## Ag5Ta2Nb3S10 [#160]
r²SCAN+rVV10 results
crystallographic density Dx: 6.95 g/cm3
cohesion energy: 5.09 eV/atom
density of states at the Fermi level: 0.05 per eV per atom

## BaLaDyMgSe2S3 [#36]
DFT (PBE) results
V/N: 26.0 A^3/atom

## Ba2CrNpO6 [#225]
r²SCAN+U results
maximum on-site magnetic moment: 2.45 μB
μ0M: 0.08 T
energetic preference for ferromagnetism over the lowest-lying alternative ordering: -25.7 meV per magnetic atom

## CaCu5-type lanthanum pentanickel
r2SCAN meta-GGA results
maximum on-site magnetic moment: 0.49 μB
μ0M: 0.25 T
magnitude of the spin polarization at the Fermi level: 56 %
energetic preference for ferromagnetism over the lowest-lying alternative ordering: 25 meV per magnetic atom

## LaFeBr [#164], double counting: following, kelvin: 600
PBEsol+DMFT at 600 K, paramagnetic results
DMFT gap in the paramagnetic phase: 0.0 eV
m*/m_DFT from DMFT: 2.3
γ per formula unit (DMFT): 19.1 mJ/(mol K²)
largest long-lived local moment along one axis in paramagnetic DMFT: 1.0 μB
largest equal-time local moment along one axis in DMFT: 2.10 μB

## Li7Ag5S6 [#1]
r²SCAN+rVV10 results
crystallographic density Dx: 4.18 g/cm3
cohesion energy: 3.44 eV/atom

## MoRu5H2 [#8]
DFT (PBE) results
crystallographic density Dx: 11.31 g/cm3
energy above the lowest-energy combination of other phases: 42 meV per atom
cohesion energy: 5.58 eV/atom
density of states at the Fermi level: 0.72 per eV per atom

## YTe2 [#129]
r2SCAN meta-GGA results
shear modulus G: 26 GPa
Young's modulus: 69 GPa

## Ac4O5Te [#82]
HSE06 hybrid DFT results
calculated energy band gap: 2.90 eV

## GdHg [#221]
DFT (PBE) results
V/N: 26.7 A^3/atom
measured: volume 25.72 Å³/atom (diffraction)

## ScHS [#187]
diffusion Monte Carlo on cohesion (with LDA's fixed nodes) results
cohesive energy E_coh from diffusion quantum Monte Carlo: 4.58 eV/atom

## URu3B2 [#191]
r2SCAN meta-GGA results
net spin moment: 0.22 μB per atom